Calculated properties

According to r2SCAN+D3(BJ), NbS2Cl2 [C2/m, monoclinic] (uniaxial strain ε = -1.6% along [100]) has a lattice parameter a of 6.148 Å, a b lattice parameter of 11.15 Å, a cell length c of 6.624 Å, a mass density of 3.559 g cm⁻³, a mean distance to the closest neighbouring atom of 2.318 Å and a shortest S–neighbor distance in the first coordination shell of 2.000 Å. As measured, NbS2Cl2 (C2/m) has a = 6.278, b = 11.091, c = 6.693 Å (crystal structure determination, on the paper's own axes). As measured, unstrained NbS2Cl2 (monoclinic, C2/m) has a density of 3.45 g/cm³ (X-ray density).
At the PBEsol level, NaScHf2O6 [I-42m, tetragonal] shows a cell volume per atom of 12.2 A^3/atom.